Calculated properties

Compound  Space group  System  Functional  Remark  Result  experimental value
GeO$_{2}$  P6$_{4}$22  -  r2SCAN  doubtful: it includes the strain energy of another functional's geometry  E$_{f}$ -1.66 eV/atom  GeO2 (hexagonal, P3121): formation enthalpy -1.857 eV/atom
ordered GaTe$_{0.25}$Se$_{0.25}$S$_{0.5}$  -  2D sheet  PBEsol  -  E$_{vac}$ − E$_{VBM}$ 5.78 eV  -
GaLaO$_{4}$Sr(100) slab  I4mm  9.6 Å thick layer  PBEsol  -  electron affinity (EA) 1.86 eV  -
InSb-I(110) slab  -  9.1 Å thick layer  LDA  -  surface energy per unit area 0.52 J/m²  -
ordered MoS$_{1.75}$Se$_{0.25}$  P3m1  -  r²SCAN+D3(BJ)  -  E$_{f}$ -1.01 eV/atom  -
Bi$_{3}$SbSe$_{3}$Te$_{3}$  -  2D sheet  r2SCAN  doubtful  E$_{vac}$ − E$_{VBM}$ 5.63 eV  -
CdZnS2  P3m1  (11-20) surface, 3.9 Å film  PBE+D3  -  electron affinity (EA) 3.42 eV  -
cubic AlAs  -  -  PET-OMAD-S (machine-learned potential)  -  volume 22.9 Å3/atom  volume 22.67 Å³/atom (diffraction)
CsMn$_{2}$P$_{2}$(101) slab  I4/mmm  11.1 Å thick layer  PBE  -  surface energy per unit area 0.76 J/m²  -
Cd2ZnSTe2  Imm2  -  MACE-MPA-0 (machine-learned potential)  -  volume 30.7 Å3/atom  -
C$_{4}$HfNbTa$_{2}$(010) slab  C2/m  4.8 Å thick layer  PET-OMat-S (machine-learned potential)  -  surface energy per unit area 3.19 J/m²  -
HfTi2TaSi8  Pm  neutral Si vacancy (site 3 of 8), 24-atom cell  PBE  -  D(E) averaged from about 0.4 eV below to about 0.4 eV above E$_{F}$ 0.306 states/eV per atom  -